At the r²SCAN level, hexagonal Ti5Sn3Se (P6_3/mcm, no. 193) shows a volume of 18 Å³ per atom. At the r²SCAN level, rhombohedral RaPd2Ge (R-3m, no. 166) shows a volume of 24 Å³ per atom. At the r²SCAN level, trigonal CaGa2H2 (P-3m1, no. 164) shows a volume of 14 Å³ per atom. At the r²SCAN level, Y3Au2 (P4/mbm) shows a volume of 25 Å³ per atom. Experimentally, it has a volume of 25.38 Å³/atom (293 K, diffraction). At the r²SCAN level, orthorhombic CsTaMoO6 (Imma, no. 74) (spin-unpolarized) shows a volume of 16 Å³ per atom. According to r²SCAN, monoclinic Y3InSb4O16 (P2, no. 3) has a volume of 13 Å³ per atom. According to r²SCAN, LaGeSi (P63/mmc) has a volume of 23 Å³ per atom. According to r2SCAN+rVV10, tetragonal CaTcSi (P4/nmm, no. 129) has a volume of 20 Å³ per atom. According to r²SCAN, cubic barium metal (Ba) (Im-3m, no. 229) has a volume of 65 Å³ per atom. As measured, Ba (Im-3m) has a volume of 62.50 Å³/atom (5 K, diffraction). At the r²SCAN level, cubic Ba4Pt (Im-3m, no. 229) shows a volume of 46 Å³ per atom. At the DFT-LDA level, trigonal Hf2HgB2Te (P3m1, no. 156) shows a volume of 16 Å³ per atom. At the r2SCAN+D4 level, monoclinic TaSbO4 (C2/c, no. 15) shows a volume of 14 Å³ per atom. Experimentally, TaSbO4 (Pnna) has a volume of 13.37 Å³/atom (diffraction).